Computed values

3R-tungsten disulfide, at 1.5 GPa / optB88-vdW / volume 17.8 A^3/atom [measured: WS2 (R3m) at ambient pressure: volume 17.74 Å³/atom (diffraction)]
Cd4ZnSe4Te (#160) / Stillinger-Weber (force field) / volume 27.7 A^3/atom
B3 silver bromide / PBEsol / volume 29.1 A^3/atom [measured: AgBr (Fm-3m): volume 24.04 Å³/atom (diffraction)]
Sc5Al3N8 (C2/m) / PBEsol / volume 10.2 A^3/atom
Pt-Cu-Al compound PtCu2Al3 (#42) / PBEsol / volume 14.0 A^3/atom
SnGe11 (P3m1) / PBEsol / volume 24.9 A^3/atom
21R-silicon carbide / r²SCAN / volume 10.6 A^3/atom [measured: SiC (P3m1): volume 10.35 Å³/atom (diffraction)]
cobalt nickel silicide Co3NiSi8 (#47), +1.5% uniaxial strain along [100] / GFN1-xTB (tight binding) / volume 14.0 A^3/atom
2H-CuScO2 (P63/mmc) / PET-OMAD-S+D3(BJ) (machine-learned potential) / volume 12.3 A^3/atom [measured: volume 12.79 Å³/atom (300 K, diffraction)]
titanium vanadium nitride Ti3V2N5 (#166), at 5 GPa / PBEsol / volume 8.8 A^3/atom
scandium aluminum gallium nitride Sc2AlGa3N6 (#10) / PBEsol / volume 9.9 A^3/atom
SnSi3Ge4 (#8), -0.8% biaxial strain in the (001) plane / GFN1-xTB (tight binding) / volume 23.9 A^3/atom
rubidium thallium bismuth chloride Rb2TlBiCl6 (#225) / PET-OMAD-S (machine-learned potential) / volume 35.8 A^3/atom
Hf4CP4 (I4/mmm) / PBEsol / volume 23.3 A^3/atom
barium lead tin oxide Ba2PbSnO6 (#123) / PBEsol / volume 15.0 A^3/atom
Eu2Pd7P4 (Pmn21) / PBE+U / volume 17.4 A^3/atom
cobalt nickel silicide CoNi2Si6 (#71) / LDA / volume 12.5 A^3/atom
TaGe (I41md) / PET-MAD-S 1.6 (machine-learned potential) / volume 17.7 A^3/atom
hafnium zirconium oxide HfZr4O10 (#166), at 10 GPa / r²SCAN / volume 10.6 A^3/atom
Ti3N2O3 (Cm), +0.5% biaxial strain in the (010) plane / PBE / volume 11.7 A^3/atom
Ta-W compound Ta2W3 (#69), +1.2% biaxial strain in the (010) plane / SevenNet-0 (machine-learned potential) / volume 17.0 A^3/atom
cadmium lead selenide CdPbSe2 (#187) / rVV10 / volume 35.4 A^3/atom
B1 magnesium oxide / PET-OMAD-S (machine-learned potential) / volume 9.4 A^3/atom [measured: volume 9.44 Å³/atom (diffraction)]
cadmium zinc selenide CdZn2Se3 (#156), +1% uniaxial strain along [11-20] / PBE / volume 25.6 A^3/atom